DFT results

W6Ag (Fmmm) (+0.8% biaxial strain in the (100) plane) was studied in PBE, where its cell volume per atom equals 16.6 Å^3/atom.
BaPbZr2O6 (Pmm2, orthorhombic) (biaxially strained by -3% in the (001) plane) was studied in PBEsol (remark: without LO-TO splitting), where its highest optical phonon frequency at Γ equals 772 cm^-1.
Within PBEsol+D3, InGaNAs (Pmm2, orthorhombic) is found to have a mean density of states in a window of roughly ±0.2 eV centred on EF of 0.242 states/eV per atom and a Fermi-surface average of vF of 5.374 10⁵ m/s.
InIO3 (P63, hexagonal) was studied in RPBE (remark: doubtful: it includes the strain energy of another functional's geometry), where its formation enthalpy equals -0.10 eV/atom.
Within PBEsol, CdZnAl4O8 (F-43m) is found to have a ν (Hill average) of 0.315, a longitudinal sound speed in the polycrystalline material of 7.882 km/s, a transverse wave speed cT in a polycrystalline solid of 4.095 km/s and a θD from the mean sound velocity of 632.3 K.
BaSrW2O8 (I-4, tetragonal) ((001)-plane biaxial strain: +2.25%, cell clamped out of plane) was studied in LDA, where its E_strained − E_unstrained equals 8.790 meV per atom and its average in-plane normal stress (+ tensile, − compressive) equals 3.921 GPa.
Within PBE0@PBE, hafnium diselenide (P21/c, monoclinic) is found to have a calculated band gap of 2.03 eV. Experiment gives HfSe2 (P-3m1) a band gap of 1.1 eV.
Sn3PbGe4Si4 (Cm, monoclinic) (+0.5% axial strain in the [010] direction) was studied in r2SCAN, where its cell volume per atom equals 26.0 Å^3/atom.
Within PBE, a sheet of PbZnSe2 (+1.5% biaxial strain in its plane) (remark: doubtful) is found to have an EA of 5.19 eV.
Within Stillinger-Weber (force field), CdHgS2 (P3m1, trigonal) (biaxially strained by -3.6% in the (10-10) plane) (remark: without LO-TO splitting) is found to have a highest optical phonon frequency at Γ of 384 cm^-1.
YSc3InN5 (Cm) (-1% biaxial strain in the (010) plane) was studied in PET-OMAD-S+D3(BJ) (machine-learned potential), where its E_strained − E_unstrained equals 3.141 meV per atom and its average in-plane normal stress (+ tensile, − compressive) equals -4.286 GPa.
GaAl3O6 (R-3) (+1% biaxial strain in the (0001) plane) was studied in HSE06@PBE, where its calculated direct band gap equals 6.462 eV. When GaAl3O6 (alloy, R-3c) is measured, the band gap is 7.88 eV (film, XPS energy-loss onset).